| Formula | Space group | System | measured | Theory | Remark | Highest phonon wavenumber at q = 0 (without LO–TO splitting) [cm^-1] |
|---|---|---|---|---|---|---|
| PbSrTi2O6 | Amm2 | - | - | MACE-MPA-0 (machine-learned potential) | without LO-TO splitting | 709 |
| PdCoSi₂ | Pmn2₁, No. 31 | - | - | MACE-MPA-0 (machine-learned potential) | without LO-TO splitting | 378 |
| rock-salt zirconium monosulfide | - | - | - | PET-OMat-S (machine-learned potential) | without LO-TO splitting | 208 |
| CoPt2Al2 | Imm2 | - | - | MACE-MPA-0 (machine-learned potential) | without LO-TO splitting | 364 |
| tetragonal barium metatitanate | P4mm, No. 99 | ε_[001] = +1.2%, uniaxial | unstrained BaTiO3 (P4mm): highest zone-centre phonon 519 cm⁻¹ (polycrystal, Raman) | rigid-ion Morse (force field) | doubtful; without LO-TO splitting | 644 |
| PbHgNiFe | P4mm, No. 99 | - | - | PET-OMat-S (machine-learned potential) | without LO-TO splitting | 152 |
| K2TaNbO6 | P4/mmm | - | - | DFT-PBEsol | without LO-TO splitting | 820 |
| Al₂CuAg | P2/m, No. 10 | ε_biax = +1.2% in the (001) plane | - | PET-OMAD-S (machine-learned potential) | without LO-TO splitting | 363 |
| filled skutterudite Ru₄CeP₁₂ | - | at 8 GPa | - | MACE-MPA-0 (machine-learned potential) | without LO-TO splitting | 440 |
| La3BiAl2O9 | P4/mmm | - | - | MACE-MPA-0 (machine-learned potential) | without LO-TO splitting | 802 |
| InGaSe2 | - | sheet, +2.4% biaxial strain in its plane | - | DFT-PBEsol | without LO-TO splitting | 257 |
| GaSn | P63/mmc | - | - | WC | without LO-TO splitting | 149 |
| TaInCl₈ | P2, No. 3 | - | - | PBE+D3(BJ) | without LO-TO splitting | 401 |
| MgPbSSe | P3m1, No. 156 | - | - | DFT-PBE | without LO-TO splitting | 246 |
| TiAl₂BaO₆ | R32, No. 155 | - | - | SevenNet-l3i5+D3(BJ) (machine-learned potential) | without LO-TO splitting | 794 |
| LiNiGaCl6 | P-31c | - | - | MACE-MPA-0 (machine-learned potential) | not the ground state; without LO-TO splitting | 293 |
| bismuth sesquioxide | Fd3̄m, No. 227 | - | - | DFT (LDA) | without LO-TO splitting | 585 |
| CuAu-ordered GaP₀.₅As₀.₅ | P4̄m2, No. 115 | in the Al₂PAs lattice | - | DFT-PBE | without LO-TO splitting | 333 |
| MgKCsTe₂ | P4̄m2, No. 115 | - | - | PET-OMAD-S (machine-learned potential) | without LO-TO splitting | 229 |
| Li2SnMoO6 | R-3 | - | - | PBEsol+U | without LO-TO splitting | 823 |
| carborundum | Amm2, No. 38 | ε_biax = +2% in the (001) plane | unstrained SiC (3-layer polytype, F-43m): highest zone-centre phonon 795 cm⁻¹ (Raman) | PET-OMAD-S (machine-learned potential) | without LO-TO splitting | 825 |
| Sc₂IrLi | Fm3̄m, No. 225 | - | - | SevenNet-0 (machine-learned potential) | without LO-TO splitting | 325 |
| zinc-blende ZnO | - | ε_biax = +2% in the (111) plane | ZnO (P63mc): highest zone-centre phonon 552 cm⁻¹ (the silent B1 mode, at 10 K, by inelastic neutron scattering, on a single crystal) | PBEsol+D3(BJ) | without LO-TO splitting | 420 |
| GeSc2Te4 | I-4m2 | - | - | PET-OMat-S (machine-learned potential) | without LO-TO splitting | 217 |